Calculated properties

ordered SrCuSi<sub>0.5</sub>Ge<sub>1.5</sub> (#6) was studied in PBEsol, where its average DOS within approximately ±0.4 eV of the Fermi level equals 0.340 states/eV per atom and its energy relative to the composition-weighted average of SrCuSi<sub>2</sub> and SrCuGe<sub>2</sub> in their Cmcm forms equals 4.787 meV/atom.

Within SOGGA11, neutral antisite P on the As sublattice (site 2 of 3) in Ga<sub>4</sub>Al<sub>2</sub>P<sub>3</sub>As<sub>3</sub> (#6) (24-atom simulation cell) is found to have a calculated largest spacing between adjacent energy levels near the Fermi level of 0.833 eV and a calculated E<sub>gap</sub> (HOMO-LUMO) of 0.833 eV.

The (110) face of LaPtAs (#109) (7.4 Å thick) was studied in HSE06 (remark: doubtful: it includes the strain energy of another functional's geometry), where its surface formation energy equals 1.01 J m-2.

Within HSE06, a neutral H interstitial defect in ordered Mg<sub>0.25</sub>Cd<sub>0.75</sub>O (#65) (supercell size: 32 atoms, reference: pure elements) (remark: doubtful: it includes the strain energy of another functional's geometry) is found to have a formation energy E<sub>f</sub> of 1.21 eV.

ordered Ba<sub>0.2</sub>Ca<sub>0.8</sub>Pd (#123) was studied in PBEsol, where its average DOS within approximately ±0.4 eV of the Fermi level equals 0.371 states/eV per atom.

K<sub>3</sub>AuBr<sub>2</sub> (#71) was studied in HSE06, where its calculated band gap E<sub>g</sub> equals 3.81 eV.

Within HSE06, the (11-20) surface of HfV3In2C2 (P3m1) (4.6 Å film) is found to have an electron work function of 3.83 eV.

Neutral antisite Al on the Cu sublattice in Sc<sub>3</sub>Cu<sub>2</sub>Al (#123) (24-atom simulation cell) was studied in PBEsol, where its average DOS within approximately ±0.4 eV of the Fermi level equals 0.739 states/eV per atom.

Within r²SCAN, Al at the Hg position (site 2 of 3) in ordered Cd<sub>0.2</sub>Hg<sub>0.6</sub>Zn<sub>0.2</sub>Te (#5) (1/9 substitution) is found to have a cell parameter a of 6.454 Å, a unit-cell edge length b of 32.55 Å, a unit-cell edge length c of 4.588 Å, an average distance from the impurity site to the 4 nearest atoms of 2.651 Å and a change in cell volume per atom of -0.097 %.

C substituting for N (site 2 of 3) in Hf3Zr4N7 (R3) (1 in 14) was studied in PBEsol, where its average DOS within approximately ±0.4 eV of the Fermi level equals 0.318 states/eV per atom.

Cd at the Al position in AuCu<sub>2</sub>AlS<sub>4</sub> (#121) (1/4 substitution) was studied in SOGGA (remark: doubtful: it includes the strain energy of another functional's geometry), where its substitution energy E<sub>sub</sub> equals 1.92 eV.

The (11-20) face of CuO<sub>2</sub>Br (#166) (4.7 Å thick) was studied in HISS (remark: doubtful), where its electron affinity equals 6.22 eV.

Within r²SCAN, wurtz-stannite Ag<sub>2</sub>CdGeS<sub>4</sub> is found to have a median of the optical transition energies of 5.729 eV.

Within LDA, a neutral C interstitial defect in HfZr<sub>4</sub>Ag (#123) (supercell size: 24 atoms, reference: pure elements) (remark: doubtful: it includes the strain energy of another functional's geometry) is found to have a formation energy E<sub>f</sub> of -1.89 eV.

Within r2SCAN+D3(BJ), a neutral C vacancy defect in V<sub>2</sub>CS (#166) (28-atom simulation cell) is found to have an average DOS within approximately ±0.4 eV of the Fermi level of 0.602 states/eV per atom.

Ti4N5 (I4/m) was studied in r²SCAN, where its cell parameter a equals 6.662 Å, its unit-cell edge length c equals 4.127 Å, its ρ equals 4.742 g/cm3, its avg. NN distance r<sub>NN</sub> equals 2.039 Å and its min. internuclear distance equals 2.038 Å.

Au at the Rh position (6-fold site) in Yb<sub>4</sub>Rh<sub>7</sub>Sb<sub>6</sub> (#229) (1/14 substitution) was studied in HSE06, where its average DOS within approximately ±0.4 eV of the Fermi level equals 0.276 states/eV per atom.

In experiments on GaSe (phase not stated), the electron affinity is 3.35 eV. A two-dimensional structure of γ′-GaSe (layer count 3) was studied in TASK, where its electron affinity equals 3.07 eV.

Within r2SCAN+D4, the (100) face of Ba<sub>2</sub>Cu<sub>2</sub>O<sub>3</sub> (#12) (6.5 Å thick) is found to have an ionization potential (IP) of 3.43 eV.

Within r²SCAN, neutral antisite Pd on the Zn sublattice in Sc<sub>4</sub>Ir<sub>2</sub>PdZn (#166) (supercell size: 32 atoms, reference: pure elements) (remark: doubtful) is found to have a formation energy E<sub>f</sub> of -1.01 eV.

Neutral antisite Ag on the Sn sublattice (site 5 of 5) in Au<sub>4</sub>AgCu<sub>2</sub>Sn<sub>5</sub> (#156) (36-atom simulation cell) was studied in r²SCAN, where its average DOS within approximately ±0.4 eV of the Fermi level equals 0.355 states/eV per atom.

A neutral O vacancy defect (site 2 of 2) in K<sub>2</sub>PbCr<sub>2</sub>O<sub>8</sub> (#166) (26-atom simulation cell) was studied in DD-r2SCANH, where its calculated E<sub>gap</sub> (HOMO-LUMO) equals 2.418 eV, its total spin magnetic moment of the cell equals 2 μB and its maximum local spin moment equals 1.579 μB.

Within HSE06, the (11-20) surface of Mg4Pt2InAl (P-6m2) (4.5 Å film) is found to have an electron work function of 3.82 eV.

La<sub>4</sub>SnSe<sub>3</sub> (#139) was studied in PBEsol, where its average DOS within approximately ±0.4 eV of the Fermi level equals 0.500 states/eV per atom.

Within HSE06, Cr<sub>23</sub>C<sub>6</sub> (#225) is found to have an average DOS within approximately ±0.4 eV of the Fermi level of 0.498 states/eV per atom.

CrRh (#123) was studied in HSE06, where its calculated band gap E<sub>g</sub> equals 0.00 eV.

In experiments on ScPtSn (P-62c), the volume is 19.13 Å³/atom (diffraction). ScPtSn (#189) was studied in MS2, where its average volume per atom equals 19.2 Å³/atom.

Within r²SCAN, Lu at the Pt position in 1T-PtSe<sub>2</sub> (1/9 substitution) is found to have an average DOS within approximately ±0.4 eV of the Fermi level of 0.215 states/eV per atom.

Within PBEsol, tetragonal NbK2RbO4 (I-42m) is found to have a static relative permittivity of 6.2.

Within MS1, KYTe4 (P4/nbm) is found to have an average volume per atom of 34.9 Å³/atom.

Within LDA, the (100) face of TaGeSb (#129) (5.6 Å thick) (remark: doubtful: it includes the strain energy of another functional's geometry) is found to have a surface formation energy of 1.87 J m-2.

Nb at the Ti position in CaTiSb<sub>2</sub> (#166) (1/7 substitution) was studied in PBEsol, where its substitution energy E<sub>sub</sub> equals 0.99 eV.